Crystal & Space group & System & Method & Remark & Result & observed \\
\hline
AgCuCs$_{4}$As$_{2}$ & C2/m & - & DFT-PBEsol & - & longitudinal wave speed c$_{L}$ in a polycrystal 2.266 km/s; shear sound speed (polycrystalline) 1.097 km/s; θ$_{D}$ from elastic constants 113.0 K & - \\
Ag3PS4 & Pmn21 & C substituting for P, 1 in 4 & SOGGA & - & calculated largest spacing between adjacent energy levels near the Fermi level 0.962 eV; calculated highest occupied to lowest unoccupied eigenvalue gap 0.000 eV & undoped Ag3PS4 (Pmn21): band gap 2.43 eV (powder, diffuse reflectance) \\
SrMg5 & P6/mmm & - & vdW-DF-C09 & doubtful: it includes the strain energy of another functional's geometry & E$_{f}$ -0.07 eV per atom & - \\
ramsdellite TiO2 & Pnma & Ir substituting for Ti, 1 in 8 & DFT-HSE06 & - & substitution energy E$_{sub}$ 7.97 eV & - \\